DFT results

Gd2MoO6 in Ccce | r2SCAN+rVV10 | density: 7.09 g/cm³ | cohesive energy: 6.71 eV/atom
K2CuF4 in P21/c | r2SCAN+rVV10 | net magnetic moment: 0.1 μB/atom
FeAsTe in P21/c | r²SCAN | bulk modulus: 118 GPa
Tl2Pb(SeO4)2 in R-3m | r²SCAN | formation energy: -1.0 eV/atom
ThTi2H6 in R3, element: H | r²SCAN | field gradient Vzz at H: 0.48 10²¹ V/m² | asymmetry η of the gradient at H: 0.00 | quadrupole coupling of ²H: 0.033 MHz | frequency of ²H's highest NQR line: 0.025 MHz
ThMnSi in P4/nmm | r²SCAN | volume: 21 Å³/atom
Rb2AuBi in P63/mmc | r2SCAN+rVV10 | formation energy: -0.4 eV/atom
Ba2CrOsO6 in P-6m2 | r2SCAN linear response, mean field | mean-field Néel temperature by linear response: 995 K
Lu2(SO4)3 in C2 | r2SCAN+rVV10 | volume: 15 Å³/atom
Na3Mn8As3Te5 in Pmm2 | r2SCAN+rVV10 | density: 4.74 g/cm³ | energy above competing phases: 53 meV/atom | cohesive energy: 3.37 eV/atom
Os2Al3 in I4/mmm | r²SCAN | volume: 14 Å³/atom
barium carbonate in P63mc | r²SCAN | volume: 15 Å³/atom; vs observed: BaCO3 (Pnma): volume = 15.23 Å³/atom (298 K, diffraction)
strontium titanate in Imma | PBE | density: 5.00 g/cm³ | energy above competing phases: -27 meV/atom | cohesive energy: 6.39 eV/atom; vs observed: SrTiO3 (Pm-3m): density = 5.12 g/cm³ (293 K)
chalcopyrite BeCN2 in I-42d | r²SCAN | density: 3.34 g/cm³ | energy above competing phases: 130 meV/atom | cohesive energy: 5.71 eV/atom
K3NaS2 in P21/m | HSEsol | computed least direct gap: 3.46 eV | density: 2.10 g/cm³ | energy above competing phases: 14 meV/atom
lithium borohydride in F-43m | r2SCAN+rVV10 | density: 0.79 g/cm³ | cohesive energy: 3.19 eV/atom; vs observed: LiBH4 (orthorhombic, Pnma): density = 0.66 g/cm³
TbRhPd3Cd3 in R-3m | r²SCAN | volume: 18 Å³/atom
RbW3O8 in P-3m1 | r²SCAN | net magnetic moment: 0.0 μB/atom
La2CoVO6 in P21/c | PBE | density: 6.61 g/cm³ | energy above competing phases: 152 meV/atom | cohesive energy: 6.39 eV/atom | states at Fermi level: 0.29 per eV per atom
monoclinic sodium cobalt silicate | r2SCAN+U | largest atomic moment: 2.50 μB | magnetisation: 0.00 T | lead of parallel spins over the best other order: -1 meV per magnetic atom; vs observed: Na2CoSiO4 (phase not stated): ordered moment = 2.7 μB (for Co, 1.2 K)
RbBa2F5 in C2/c | HSE06 | computed band gap: 7.2 eV
3R-molybdenum disulfide | r2SCAN+rVV10 | computed excess of a free layer's least direct gap over its band gap: 0.06 eV | depth of a free layer's highest filled level below the vacuum's: 6.15 eV | step in the vacuum level across a free layer: 0.00 eV | computed excess of a free layer's band gap over the crystal's: 0.72 eV | net moment of a free layer: 0 μB per nm²
Gd2ZnSi2H in P4/mbm | r²SCAN | net magnetic moment: 0.0 μB/atom
Cs2FeO(AsO4) in Ama2 | r2SCAN+U | largest atomic moment: 3.68 μB | magnetisation: 0.00 T | lead of parallel spins over the best other order: -213 meV per magnetic atom
La2ScGaO6 in P21/c | r2SCANh | net magnetic moment: 0.0 μB/atom
Hf2GeO6 in C2/c | G0W0@r2SCAN | least direct gap by G0W0 from r2SCAN: 6.49 eV | excess of the least direct gap over the band gap by G0W0 from r2SCAN: 0.09 eV
Sc2OS in P63/mmc | PBE | shear modulus: 88 GPa | Young's modulus: 216 GPa
Zn2BeMoN4 in I-4 | r2SCAN+rVV10 | net magnetic moment: 0.0 μB/atom
TlBaBiSnTe5 in P3m1 | HSE06 | computed band gap: 0.0 eV
BeMn2N3 in I-4m2 | r2SCAN+rVV10 | density: 4.70 g/cm³ | energy above competing phases: 232 meV/atom | cohesive energy: 4.76 eV/atom | states at Fermi level: 0.48 per eV per atom
ThPt5Ga in R-3m | r²SCAN | density: 16.99 g/cm³ | energy above competing phases: 64 meV/atom | cohesive energy: 6.16 eV/atom | states at Fermi level: 0.52 per eV per atom
Rb5TlO4 in Cmc21 | r²SCAN | density: 4.68 g/cm³ | energy above competing phases: 26 meV/atom | cohesive energy: 2.89 eV/atom